## Pt3Cd [R-3m]
DFT (LDA) results
density of states within about 0.4 eV of the Fermi level: 0.808 states/eV per atom

## TaLuO4 [Cmcm, No. 63], on the lattice of LuVO4
DFT-PBEsol results
lowest optical phonon at the zone centre (negative if imaginary): 50.35 cm⁻¹
mean electronic relative permittivity: 3.859
long-wavelength refractive index (mean over directions): 1.964
measured: unstrained TaLuO4 (M'-type fergusonite, P2/a, P2/c): electronic permittivity = 4.18 (ceramic, 300 K, infrared reflectivity fit)

## HfAgCuMgTe4 [I-4, No. 82]
DFT-r2SCAN results
energy of formation: -0.55 eV per atom

## Hg3PClI2 [Pm]
DFT-HSE06 results
volume: 34.6 Å³ per atom

## ScKC2O6 [R-3, No. 148]
SevenNet-0 (machine-learned potential) results
energy of formation: -2.18 eV per atom

## Ru3Ag2Co3 [P3m1, No. 156]
DFT-HSE06 results
remark: not the ground state; doubtful
volume: 14.1 Å³ per atom

## PbZnK2O4 [P2/m, No. 10]
DFT-PBEsol results
calculated band gap: 1.03 eV

## Cr3Si-type V3Ge
DFT (LDA) results
energy of formation: -0.39 eV per atom
measured: formation enthalpy = -141.2 kJ/mol (cubic, 298 K)

## Hf3Sr2S8 [C2/m, No. 12], at 4 GPa
DD-r2SCANH results
calculated band gap: 2.92 eV

## AlScN2 [R3m, No. 160]
GLLB-SC results
calculated smallest direct gap: 5.611 eV

## RbLiGa2S4 [I-4]
DD-RSH-CAM results
calculated smallest direct gap: 4.335 eV

## Zn4SeTe3 [Pmm2, No. 25]
DFT-PBEsol results
remark: doubtful
hole mass (harmonic mean over directions): 0.193 m_e